DFT results

- In3P2As (P3m1), -1.5% biaxial strain in the (0001) plane: GFN1-xTB (tight binding) lowest optical-branch frequency at the BZ center (negative for an imaginary mode) 27.21 cm^-1
- AgI (Fm-3m): MS2 cell volume per atom 28 Å³ per atom; vs measured: AgI (P6mm): volume = 34.45 Å³/atom (diffraction)